First-principles data

Formula & Space group & Theory & V/N [Å3/atom] & experiment \\
\hline
CsRu(CN)$_3$ & Fm$\bar{3}$m & r2SCAN+rVV10 & 17 & - \\
PX-phase PbTiO$_3$ & - & hybrid DFT (HSE06) & 15 & volume = 14.65 Å³/atom (293 K, diffraction) \\
Cs$_3$TaO$_4$ & P$\bar{4}$3m & PBE0 & 28 & - \\
V$_5$B$_2$S$_2$ & Cmce & DFT-PBEsol & 11 & - \\
CsZnScS$_3$ & Pnma & r2SCAN+rVV10 & 26 & - \\
V$_3$AlH & P4$_2$/mnm & DFT (r2SCAN) & 11 & - \\
Pr$_2$Co$_2$Al & C2/c & DFT (r2SCAN) & 21 & volume = 20.27 Å³/atom (diffraction) \\
TaO$_2$ & C2/m & r2SCAN+rVV10 & 13 & TaO2 (I41/a): volume = 11.31 Å³/atom (diffraction) \\
Mg$_3$GeN & Pm$\bar{3}$m & DFT (r2SCAN) & 15 & - \\
Sc$_3$B$_5$C & P$\bar{6}$2m & DFT (r2SCAN) & 10 & - \\
SrCa$_2$MgTe$_4$ & R$\bar{3}$m & DFT (r2SCAN) & 32 & - \\
MgI$_2$ & Ibam & HSE06+D3 & 38 & MgI2 (P-3m1): volume = 34.18 Å³/atom (150 K, diffraction) \\
orthorhombic LaTaO$_4$ & - & DFT (r2SCAN) & 14 & volume = 13.70 Å³/atom (diffraction) \\
Ta$_4$CoSi & Cmme & DFT (r2SCAN) & 16 & - \\
Rb$_{14}$Cu$_{30}$Au$_{15}$ & P4/mmm & DFT (r2SCAN) & 23 & - \\
Ta3Mo3N4 & P4mm & DFT (r2SCAN) & 12 & - \\